Calculations on ScGaN2 (P3m1) (on the lattice of InGaN2) with DFT-PBE yield a calculated smallest direct gap of 2.300 eV. Calculations on Nb$_2$Ta$_3$N$_5$ (Amm2) (-1% (001) biaxial strain) with DFT-r2SCAN yield a d$_{max}$ from Nb to its first coordination shell of 2.248 angstrom and a strain perpendicular to the (001) plane of 0.552 %. With HSE06@PBE, we obtain for MoLi$_6$O$_6$ (R$\bar{3}$) a calculated smallest direct gap of 4.323 eV. Calculations on MoW$_3$Se$_8$ (P6$_3$/mmc) with DFT-PBEsol (remark: doubtful: it includes the strain energy of another functional's geometry) yield a relative energy vs. Pmm2 ordering of -0.398 meV atom⁻¹. Calculations on ZrZnH$_6$ (R$\bar{3}$m) with vdW-DF2 (remark: doubtful) yield a DOS within ~0.2 eV of E$_F$ of 0.043 states/eV per atom. With DFT-PBEsol, we obtain for TiHfPb$_2$O$_6$ (P4mm) a volume of 13.3 Å^3/atom. With PET-OMat-S (machine-learned potential), we obtain for Ag$_2$O (silver oxide) (P$\bar{3}$m1) (in the unit cell of Ag$_2$F) a c$_{44}$ of 13.99 GPa, a Hill-averaged Poisson ratio of 0.319, a speed of sound (longitudinal, polycrystalline) of 3.134 km/s, an aggregate shear-wave velocity V$_S$ of 1.615 km/s and a θ$_D$^el of 216.1 K. Experimentally, unstrained Ag2O (Pn-3m) has a Debye temperature of 90 K. With DFT-r2SCAN, we obtain for BiFeO3 (R3m) (at 8 GPa) a DOS within ~0.2 eV of E$_F$ of 0.400 states/eV per atom, a spin polarization around the Fermi energy of -52.41 % and a max. atomic spin moment m$_s$ of 3.358 μ_B. As measured, BiFeO3 (R3c) has an ordered moment of 3.9 μB (for Fe, give or take 0.2, including the spin that spreads onto neighbouring oxygen, at 5 K, by inelastic neutron scattering, on a single crystal). With DFT-PBEsol, we obtain for an atomically thin sheet of W$_3$S$_4$Se$_2$ (uniaxial ε = +1.5% along the shortest lattice translation) (remark: doubtful) an ionization potential (IP) of 5.29 eV. Calculations on Hf$_2$N$_2$S (Immm) with HSE06@PBE yield a calculated band gap of 3.28 eV. With MACE-MPA-0 (machine-learned potential), we obtain for Sn$_2$GeSiO$_8$ (Cmmm) a softest optical mode frequency at q = 0 (negative if unstable) of 127.4 cm-1. Calculations on PtLi$_3$ (Fm$\bar{3}$m) with DFT-PBE yield an E$_f$ of -0.40 eV atom⁻¹. Calculations on Ni$_2$STe (R3m) (-1.2% (0001) biaxial strain) with DFT (LDA) yield a calculated band gap of 0.00 eV. With MACE-MPA-0 (machine-learned potential), we obtain for CrWGe$_2$Si$_2$ (Amm2) (remark: without LO-TO splitting) a highest phonon wavenumber at q = 0 (without LO–TO splitting) of 325 cm-1. With DFT-PBEsol, we obtain for Pd (Fm-3m) (remark: doubtful) a c$_{11}$ of 246.6 GPa, a c$_{12}$ of 187.1 GPa, a Hill-averaged Poisson ratio of 0.383 and a speed of sound (longitudinal, polycrystalline) of 4.785 km/s. In experiments on it, the C11 is 234.1 GPa (0 K, adiabatic), the C12 is 173 GPa (fcc), the Poisson's ratio is 0.39 (296 K, annealed) and the longitudinal speed of sound is 4540 m/s (fcc, 293 K). With HSE06@PBE, we obtain for GeSi$_7$C$_8$ (Pm) (in the unit cell of SnSi$_7$C$_8$) a calculated smallest direct gap of 2.972 eV. With DFT-r2SCAN, we obtain for Ti$_2$TaNbSi$_4$ (Pmm2) an E$_f$ of -0.41 eV atom⁻¹. With DFT-PBEsol, we obtain for InAuNi (P3m1) a volume of 16.3 Å^3/atom. Calculations on W2Mo2S3Se5 (P3m1) (-3% biaxial strain in the (0001) plane) with GFN1-xTB (tight binding) yield an electron effective mass of 0.82 m₀. Calculations on InAl$_5$P$_6$ (P31m) with DFT-PBEsol yield an electron effective mass of 0.33 m₀. Calculations on ZrHfGe$_2$O$_8$ (I$\bar{4}$) (+0.8% (001) biaxial strain) with HSE06@PBE yield a calculated smallest direct gap of 5.774 eV. Calculations on RbCdF3 (Pm-3m) (on the lattice of RbZnF3) with DFT-PBEsol (remark: doubtful) yield a calculated band gap of 3.06 eV. Calculations on an atomically thin sheet of WReS$_2$Se$_2$ (in the unit cell of NbWS$_2$Se$_2$) with DFT-r2SCAN yield a DOS within ~0.2 eV of E$_F$ of 0.301 states/eV per atom, a spin polarization around the Fermi energy of 19.29 % and a max. atomic spin moment m$_s$ of 0.281 μ_B. With PBE+D3(BJ), we obtain for AgAlO$_2$ (silver aluminate) (I4mm) (8 GPa) a DOS within ~0.2 eV of E$_F$ of 0.215 states/eV per atom and a ⟨v$_F$⟩ of 3.286 10⁵ m/s. With PET-MAD-S 1.6 (machine-learned potential), we obtain for ZrTaNb4N6 (P3m1) (+1.5% biaxial strain in the (0001) plane) a volume of 11.2 Å^3/atom. With DFT-r2SCAN, we obtain for Zn2SSe (P3m1) a hole effective mass (harmonic mean over directions) of 0.430 m₀. With DFT-r2SCAN, we obtain for C36 Co$_2$Nb (P6$_3$/mmc) (uniaxial [1$\bar{1}$00] strain of +0.8%) a mean transverse strain ε$_{trans}$ of -0.222 %. With DFT-PBE, we obtain for WP (tungsten phosphide) (P$\bar{6}$m2) (10 GPa) a DOS within ~0.2 eV of E$_F$ of 0.367 states/eV per atom and a ⟨v$_F$⟩ of 7.029 10⁵ m/s. With PET-MAD-S 1.6 (machine-learned potential), we obtain for Cu2NF (P-4m2) (-1.6% biaxial strain in the (001) plane) an E(ε) − E(0) of 2.627 meV atom⁻¹ and a half-trace of the in-plane stress tensor (compression negative) of -2.339 GPa. With DFT-PBEsol, we obtain for WSiC$_2$ (P3m1) (8 GPa) an a of 3.060 angstrom, a unit-cell parameter c of 21.88 angstrom, a mass density of 8.831 g/cc, a mean nearest-neighbour distance of 1.920 angstrom, a shortest Si–neighbor distance in the first coordination shell of 1.864 angstrom and a d$_{max}$ from Si to its first coordination shell of 1.888 angstrom. Calculations on Fe2PtNi5 (Pmmm) with PET-OMat-S (machine-learned potential) yield an E$_f$ of -0.12 eV atom⁻¹. With RPBE, we obtain for CaSO4 (F-43m) a softest optical mode frequency at q = 0 (negative if unstable) of -37.72 cm-1, an orientationally averaged electronic relative permittivity ε$_r$,∞ of 1.826, a polarization-averaged long-wavelength refractive index of 1.351 and a signed birefringence (n$_ε$ − n$_ω$) of 0.000. Measurements on CaSO4 (anhydrite, Cmcm) find an electronic permittivity of 2.5 (polycrystal, optical frequencies), a refractive index of 1.575 and a size of the birefringence of 0.044 (single crystal, average value for the natural mineral).